First-principles data

Task: estimate the r2SCAN result for cubic Mg3HgTe4 (P-43m) (remark: without LO-TO splitting).
Answer: highest zone-center phonon 267 cm⁻¹

Task: estimate the PBEsol result for cubic TiMnCoGe (F-43m) (remark: without LO-TO splitting).
Answer: highest zone-center phonon 287 cm⁻¹

Q: What does PBEsol give for tetragonal Nb2VRh (P4/mmm) (+4.5% (001) biaxial strain, out-of-plane dimension fixed) (remark: without LO-TO splitting)?
A: The highest zone-center phonon is 242 cm⁻¹.

Q: What does r2SCAN give for rhombohedral ScAl2Ga2N5 (R3m) (remark: without LO-TO splitting)?
A: The highest zone-center phonon is 802 cm⁻¹.

Q: What does PBEsol give for tetragonal Ni2PtMn (P4/mmm) (remark: without LO-TO splitting)?
A: The highest zone-center phonon is 266 cm⁻¹.

Task: estimate the PBEsol result for orthorhombic BaCaNb2B8 (Immm) (remark: without LO-TO splitting).
Answer: highest zone-center phonon 809 cm⁻¹

Task: estimate the PBEsol result for AgCuBi2Se4 (I-4) (at 4 GPa) (remark: without LO-TO splitting).
Answer: highest zone-center phonon 227 cm⁻¹

Q: What does HSE06 give for trigonal Pb6S5Se (P-3m1) (remark: without LO-TO splitting)?
A: The highest zone-center phonon is 236 cm⁻¹.

Task: estimate the r2SCAN result for rhombohedral In3Al2Sb2As3 (R3m) (remark: without LO-TO splitting).
Answer: highest zone-center phonon 358 cm⁻¹

Q: What does PBEsol give for orthorhombic Nb3B4 (Immm) (-2.4% (100) biaxial strain, out-of-plane dimension fixed) (remark: without LO-TO splitting)?
A: The highest zone-center phonon is 841 cm⁻¹.

Task: estimate the HSE12 result for orthorhombic Ca2CuS3 (Immm) (remark: without LO-TO splitting).
Answer: highest zone-center phonon 379 cm⁻¹

Q: What does r2SCAN give for K2CdGeS4 (C2) (remark: without LO-TO splitting)?
A: The highest zone-center phonon is 384 cm⁻¹.

Task: estimate the HSE06 result for tetragonal copper nitroprusside (FeCuC5N6O) ((001) plane strained biaxially by +2.4%) (remark: without LO-TO splitting).
Answer: highest zone-center phonon 2303 cm⁻¹

Q: What does Tersoff (force field) give for zinc-blende SiGe (remark: without LO-TO splitting)?
A: The highest zone-center phonon is 447 cm⁻¹.
Experiment gives Si0.5Ge0.5 (diamond-type random alloy, Fd-3m) a highest zone-centre phonon of 490 cm⁻¹ (film, 300 K, Raman scattering).

Task: estimate the MACE-MPA-0 (machine-learned potential) result for monoclinic Nb2Ta (C2/m) (uniaxial strain ε = +1% along [100]) (remark: without LO-TO splitting).
Answer: highest zone-center phonon 180 cm⁻¹

Q: What does PET-OMat-S (machine-learned potential) give for orthorhombic Cu3Ni3Sn2 (Fmmm) ((100) plane strained biaxially by +1.5%) (remark: without LO-TO splitting)?
A: The highest zone-center phonon is 244 cm⁻¹.

Task: estimate the SevenNet-0 (machine-learned potential) result for orthorhombic Cs2PdClBr3 (Amm2) (remark: without LO-TO splitting).
Answer: highest zone-center phonon 278 cm⁻¹

Q: What does SevenNet-0 (machine-learned potential) give for Ni3In2Sn (P6/mmm) (remark: without LO-TO splitting)?
A: The highest zone-center phonon is 223 cm⁻¹.

Q: What does rVV10 give for hexagonal MoVS2Se2 (P-6m2) (remark: without LO-TO splitting)?
A: The highest zone-center phonon is 382 cm⁻¹.

Task: estimate the PBEsol result for orthorhombic Au2AgSn3In2 (C222) (lattice fixed to that of Au2Ni3AgIn2) (remark: without LO-TO splitting).
Answer: highest zone-center phonon 293 cm⁻¹

Task: estimate the PBEsol result for orthorhombic WTiSiGe3 (Amm2) (remark: without LO-TO splitting).
Answer: highest zone-center phonon 307 cm⁻¹

Task: estimate the PET-OMat-S (machine-learned potential) result for orthorhombic InAl3AsBi3 (Amm2) (remark: without LO-TO splitting).
Answer: highest zone-center phonon 305 cm⁻¹

Task: estimate the PBEsol result for rhombohedral TiIr3O8 (R-3) (remark: without LO-TO splitting).
Answer: highest zone-center phonon 681 cm⁻¹

Q: What does LDA give for AlB2-type yttrium disilicide (uniaxial strain ε = +2.4% along [1-100]) (remark: without LO-TO splitting)?
A: The highest zone-center phonon is 446 cm⁻¹.